{"compound": "LaY₂IrO₇", "space_group": "Cmcm", "method": "r2SCAN+rVV10", "calculated E_g [eV]": 0.00}
{"compound": "Sr₅Pb₃F", "space_group": "Fmmm", "system": "Fᵢ (q = 0) defect, 36 atoms per supercell, pure elements as reference", "method": "N12", "remark": "doubtful: it includes the strain energy of another functional's geometry", "formation energy [eV]": -4.63}
{"compound": "Ba₂SiO₂S₂", "space_group": "P2₁/m", "method": "HSE06", "calculated largest energy gap near the Fermi level [eV]": 4.409, "calculated gap between the highest occupied and lowest unoccupied levels [eV]": 4.409}
{"compound": "Mg₄Zn₃O₇", "space_group": "Imm2", "system": "Cl_O defect (site 2 of 7), Cl doping level: 7.14%", "method": "HSE06", "calculated largest energy gap near the Fermi level [eV]": 2.657, "calculated gap between the highest occupied and lowest unoccupied levels [eV]": 0.000}
{"compound": "SrCu₂B₂O₆", "space_group": "I4/mcm", "system": "Fe_Cu defect, 1-in-8 replacement", "method": "HSE06", "remark": "not the ground state; doubtful", "calculated largest energy gap near the Fermi level [eV]": 2.443, "calculated gap between the highest occupied and lowest unoccupied levels [eV]": 2.443, "total spin magnetic moment of the cell [Bohr magnetons]": 6.998, "maximum local spin moment [Bohr magnetons]": 1.951}
{"compound": "SrTiF₆", "space_group": "R3̄m", "method": "SOGGA", "average electronic part of the relative permittivity": 2.624, "long-wavelength refractive index n_∞ averaged over polarisation directions": 1.620, "refractive index difference n_e − n_o": 0.045}
{"compound": "SrPtPoO₆", "space_group": "P312", "method": "BEEF-vdW", "remark": "doubtful", "calculated largest energy gap near the Fermi level [eV]": 0.906}
{"compound": "Si₂CGe", "space_group": "Pm", "method": "PBEsol", "remark": "doubtful: it relaxed to a cell whose proportions differ from the given one's by over 8%", "N(E) within ~0.4 eV of E_F [states/eV per atom]": 0.210}
{"compound": "TiV5Cr2", "space_group": "I4/mmm", "method": "r²SCAN", "calculated E_g [eV]": 0.00}
{"compound": "CrSb₃S₈", "space_group": "R3̄m", "method": "HSE03", "magnetic moment per atom [Bohr magnetons per atom]": 0.22}
{"compound": "Ga₇AlP₈", "space_group": "Pm", "system": "Vac_Ga (q = 0) defect (site 1 of 5), 32 atoms per supercell, pure elements as reference", "method": "HSE06", "remark": "doubtful: it includes the strain energy of another functional's geometry", "formation energy [eV]": 5.13}
{"compound": "BeInAlSe₄", "space_group": "I4̄", "system": "Al_In (q = 0) defect, calculated in a cell of 56 atoms", "method": "HSE06", "calculated largest energy gap near the Fermi level [eV]": 2.583, "calculated gap between the highest occupied and lowest unoccupied levels [eV]": 2.583}
{"compound": "Ti₂C", "space_group": "I4₁/amd", "system": "N_C defect, 1-in-8 replacement", "method": "HSE12s", "N(E) within ~0.4 eV of E_F [states/eV per atom]": 0.321}
{"compound": "Sr₆AlGaO₂", "space_group": "Fm3̄m", "method": "PBEsol", "remark": "doubtful: the cell and its end members may not have kept one structure", "energy relative to the composition-weighted average of Sr₃GaO and Sr₃AlO in their Pm3̄m forms [meV/atom]": 0.502}
{"compound": "La2Pd6Zn", "space_group": "P-3m1", "system": "(10-11) surface, 7.6 Å film", "method": "HSE06", "vacuum work function [eV]": 2.77}
{"compound": "Zn₃CdHg₂S₆", "space_group": "P1", "method": "PBEsol", "formation enthalpy [eV atom⁻¹]": -0.58}
{"compound": "YMnFeSi₂(100)", "space_group": "I4̄m2", "system": "film 3.8 angstroms in thickness", "method": "LDA", "calculated E_g [eV]": 0.00}
{"compound": "Ti₃Cu₂O(001)", "space_group": "P4₁32", "system": "film 10.0 angstroms in thickness", "method": "PBEsol", "N(E) within ~0.2 eV of E_F [states/eV per atom]": 0.977}
{"compound": "CuNi₅Ag₆Al₄", "space_group": "Fmm2", "method": "PBEsol", "calculated E_g [eV]": 0.00}
{"compound": "HfPd₉Sn₂", "space_group": "P4/mmm", "system": "Zn_Sn defect, 1-in-4 replacement", "method": "MACE-MPA-0 (machine-learned potential)", "substitution energy [eV]": 0.63}
{"compound": "Ru₂PtAl₃(100)", "space_group": "Cmmm", "system": "film 8.4 angstroms in thickness", "method": "r²SCAN", "γ_surf [J/m^2]": 2.42}
{"compound": "YNbO₄(010)", "space_group": "P2/c", "system": "film 5.4 angstroms in thickness", "method": "HSEsol", "calculated E_g [eV]": 5.54, "experiment": "bulk YNbO4 (monoclinic fergusonite, C2/c): band gap 4.55 eV (powder, UV-vis diffuse reflectance)"}
{"compound": "SnGeTe₂", "space_group": "Pm", "system": "Ge_Sn (q = 0) defect (site 2 of 2), 32 atoms per supercell, pure elements as reference", "method": "HSE06", "remark": "doubtful: it includes the strain energy of another functional's geometry", "formation energy [eV]": 0.32}
{"compound": "BaSn₂O₃(001)", "space_group": "Imma", "system": "film 5.1 angstroms in thickness", "method": "PBEsol", "electron affinity (EA) [eV]": 2.87}
{"compound": "La₂Bi₂O₄TeSe", "space_group": "Pm", "method": "SevenNet-0 (machine-learned potential)", "formation enthalpy [eV atom⁻¹]": -2.01}
{"compound": "Y₆ZnTe₃S₂", "space_group": "C2/m", "method": "PBEsol", "N(E) within ~0.4 eV of E_F [states/eV per atom]": 0.452}
{"compound": "ScInAl2N4", "space_group": "P3m1", "system": "(11-20) surface, 8.3 Å film", "method": "LDA", "remark": "doubtful: it includes the strain energy of another functional's geometry", "γ_surf [J/m^2]": 1.65}
{"compound": "Au5AgGa2", "space_group": "I4/mcm", "system": "neutral Au vacancy (6-fold site), 32-atom cell, from the pure elements", "method": "WC", "remark": "doubtful: it includes the strain energy of another functional's geometry", "formation energy [eV]": 0.34}
{"compound": "MgCdTe₂(112̄0)", "space_group": "R3m", "system": "film 9.2 angstroms in thickness", "method": "r2SCAN+rVV10+SOC", "remark": "doubtful: it includes the strain energy of another functional's geometry", "γ_surf [J/m^2]": 0.41}
{"compound": "Ru₆Al₅P(001)", "space_group": "Immm", "system": "film 18.8 angstroms in thickness", "method": "PBEsol", "N(E) within ~0.2 eV of E_F [states/eV per atom]": 0.755}
{"compound": "Mg₂NbPd₃", "space_group": "P4/mmm", "method": "PET-MAD-S 1.6 (machine-learned potential)", "B_0 [GPa]": 110}
{"compound": "Ca2TiPt3Si4", "space_group": "P-4m2", "method": "PBEsol", "N(E) within ~0.4 eV of E_F [states/eV per atom]": 0.484}